First-principles data

[r²SCAN] rhombohedral CrMo2C2 (R-3m), using the VMo2C2 cell parameters: mean distance to the nearest neighbour = 2.099 Å, mean distance from the Cr site to its 6 nearest neighbours = 2.101 Å
[PBEsol+D3(BJ)] orthorhombic Cs2K4I5Br (Amm2): mean electron mass = 0.36 electron masses
[TM] orthorhombic HgGeS (Cmcm): calculated band gap = 0.0 eV
[r²SCAN] Ga5N4P (I-4m2), +0.5% biaxial strain in the (001) plane: volume = 13 Å³ per atom
[PBEsol] tetragonal Ca2Au4AgSn3 (P-4m2), using the Sr2Au4AgSn3 cell parameters: density of states within about 0.2 eV of the Fermi level = 0.366 states/eV per atom
[rVV10] Hf2VS2Se4 (P-3m1): bulk modulus = 39 GPa
[PBEsol] hexagonal YRu2Li3 (P6/mmm): lowest optical phonon at the zone centre (negative if imaginary) = 71.46 cm⁻¹
[r²SCAN] orthorhombic Rh3AgCu2Al2 (Pmmm): density of states within about 0.2 eV of the Fermi level = 0.348 states/eV per atom
[GW (G0W0@r²SCAN)] cubic SrTiO3 (Pm-3m): calculated smallest direct gap = 3.846 eV [experiment: smallest direct gap 3.77 eV (cubic perovskite, single crystal, 300 K, spectroscopic ellipsometry)]
[HSE06] beta-MoB (Cmcm), -1.6% uniaxial strain along [010]: energy relative to the unstrained cell = 4.074 meV/atom, uniaxial stress, positive in tension = -7.919 GPa
[PBEsol] trigonal Sn5Ge10Pb (P3m1), +1% isotropic strain within the (0001) plane: volume = 28 Å³ per atom
[r²SCAN+rVV10] gamma-GeTe (Pnma), at 2 GPa: refractive index at 193 nm = 1.774, extinction coefficient at 193 nm = 1.616 [experiment: GeTe (R3m) at ambient pressure: refractive index 6]
[r²SCAN] tetragonal Nb5Fe (P4/mmm): density of states within about 0.2 eV of the Fermi level = 0.996 states/eV per atom, spin polarisation near the Fermi level = 8.63 %, largest spin moment on one atom = 2.068 μB
[BEEF-vdW] La4Ni8AgAuSb6 (I-42m): density of states within about 0.4 eV of the Fermi level = 0.581 states/eV per atom
[PBEsol] triclinic CoNiPt2 (P-1): density of states within about 0.2 eV of the Fermi level = 1.137 states/eV per atom, spin polarisation near the Fermi level = -59.32 %, largest spin moment on one atom = 1.920 μB
[PBEsol] rhombohedral manganese(III) sulfide (R-3c), under 3 GPa pressure: net moment = 0.0 μB per atom
[PET-OMat-S (machine-learned potential)] ZrRhPdPt (Pmmm): shear modulus (Hill average) = 96.77 GPa, Young's modulus (Hill average) = 249.1 GPa, Poisson's ratio (Hill average) = 0.287, longitudinal speed of sound in a polycrystal = 5.034 km/s, transverse speed of sound in a polycrystal = 2.750 km/s, elastic Debye temperature = 361.8 K
[AM05] orthorhombic LuCo2In (Pmma): density of states within about 0.2 eV of the Fermi level = 1.349 states/eV per atom, spin polarisation near the Fermi level = -60.82 %, largest spin moment on one atom = 1.431 μB
[PBEsol] orthorhombic Ag3PSe4 (Pmn2_1), -3% isotropic strain within the (001) plane: hole mass (harmonic mean over directions) = 0.778 m_e, energy relative to the unstrained cell = 11.36 meV/atom, mean in-plane stress, positive in tension = -2.512 GPa
[PBEsol] orthorhombic AlGaS2Te (Pmm2), strained +1.5% in shear between [100] and [001] (remark: doubtful): mean electron mass = 0.46 electron masses
[LDA] TiZnSn (P63/mmc) (remark: doubtful): volume = 17 Å³ per atom
[r²SCAN+rVV10] rock salt germanium monosulfide: volume = 19 Å³ per atom [experiment: GeS (Pnma): volume 20.48 Å³/atom (diffraction)]
[HSE06] tetragonal Hg2Zn5Te7 (I-4m2): energy of formation = -0.5 eV per atom
[r²SCAN] FeCo2Ga3 (P4/mmm), +3% biaxial strain in the (001) plane: spin polarisation near the Fermi level = -16.34 %, largest spin moment on one atom = 1.955 μB
[r²SCAN] tetragonal ScZr3Cu4 (P4/mmm): density of states within about 0.4 eV of the Fermi level = 1.040 states/eV per atom
[PET-OMAD-S (machine-learned potential)] monoclinic Au4Ag2Bi3 (C2/m), using the Au4Ag2In3 cell parameters: shear modulus (Hill average) = 10.60 GPa, Young's modulus (Hill average) = 31.05 GPa, Poisson's ratio (Hill average) = 0.464, longitudinal speed of sound in a polycrystal = 3.171 km/s, transverse speed of sound in a polycrystal = 0.817 km/s, elastic Debye temperature = 104.2 K
[HSE12s] cubic ScPtCuSn (F-43m), using the ScPtCuGa cell parameters: density of states within about 0.2 eV of the Fermi level = 0.192 states/eV per atom, mean Fermi velocity = 5.575 10⁵ m/s
[SCAN] Cs3SbO4 (Imm2): calculated smallest direct gap = 3.360 eV
[LDA] trigonal RbCdSbCl6 (P312): calculated band gap = 3.3 eV
[PET-OMAD-S (machine-learned potential)] tetragonal TiPtGe (P4/nmm), +2.25% isotropic strain within the (001) plane: volume = 19 Å³ per atom
[r²SCAN] cubic Sr6SnSiNF (F-43m): calculated smallest direct gap = 0.218 eV
[PET-OMat-S (machine-learned potential)] rhombohedral LaPdCuZn (R3m), -1.5% isotropic strain within the (0001) plane: volume = 20 Å³ per atom